Benchmark for C2H3N (P21/c)

Highest zone-center phonon (calculated without LO-TO splitting): lab: 3000 cm⁻¹ (81 K, infrared transmission) | calculated: PET-OMAD-S+D3(BJ) (machine-learned potential) 3020 cm⁻¹; r2SCAN+D3(BJ) 3127 cm⁻¹; vdW-DF2 3038 cm⁻¹; HSE06+D3(BJ) 3157 cm⁻¹; rVV10 3037 cm⁻¹; DFT-LDA 2994 cm⁻¹
Volume: lab: 11.06 Å³/atom (201 K, diffraction); 9.72 Å³/atom (293 K, diffraction) | calculated: DFT-LDA 8.538 Å³/atom; vdW-DF2 10.3 Å³/atom; HSE06+D3(BJ) 10.23 Å³/atom; PET-OMAD-S+D3(BJ) (machine-learned potential) 9.379 Å³/atom; rVV10 9.732 Å³/atom; r2SCAN+D3(BJ)-ATM 9.804 Å³/atom; r2SCAN+D3(BJ) 9.711 Å³/atom; r2SCAN+rVV10 9.59 Å³/atom